Calculated properties

formula & symmetry & system & experimental value & theory & result \\
\hline
Co$_{2}$Cu$_{3}$Al$_{4}$ & #47 & - & - & GGA-PBEsol & V/N 14.6 Å³ per atom \\
BaSrScNbO$_{6}$ & #146 & - & - & DD-RSH-CAM & calculated smallest direct gap 5.415 eV \\
ZrTi$_{2}$Pt$_{3}$Si$_{3}$ & #156 & +1% (0001) biaxial strain & - & M08-SO & calculated band-gap energy 3.64 eV \\
Zr4NO & Pmmm & - & - & DFT-LDA & N(E) within ~0.4 eV of E$_{F}$ 0.510 states/eV per atom \\
K$_{2}$PdCd$_{2}$Cl$_{8}$ & #12 & - & - & r²SCAN & calculated band-gap energy 1.99 eV \\
C$_{16}$H$_{4}$F$_{10}$N$_{4}$ & #2 & at a pressure of 1 GPa & - & rev-vdW-DF2 & electron effective mass 2.84 m_0 \\
HfCrNi6 & Pmm2 & - & - & PET-OMat-S (machine-learned potential) & θ$_{D}$ from elastic constants 407.9 K \\
copper zinc silicon sulfide & #7 & -1.5% (001) biaxial strain & unstrained Cu2ZnSiS4 (Pmn21): volume = 18.26 Å³/atom (296 K, diffraction) & GGA-PBEsol & V/N 17.3 Å³ per atom \\